As measured, TeO3 (R-3c) has a volume of 11.27 Å³/atom (diffraction). At the DFT-HSE06 level, tellurium trioxide [Pnma] shows a volume of 11.8 Å^3/atom.
According to HSE06+D3(BJ), 1T-hafnium disulfide [P-3m1] ([1-100] axis strained uniaxially by +2%) has a theoretical direct gap E_g,dir of 2.692 eV.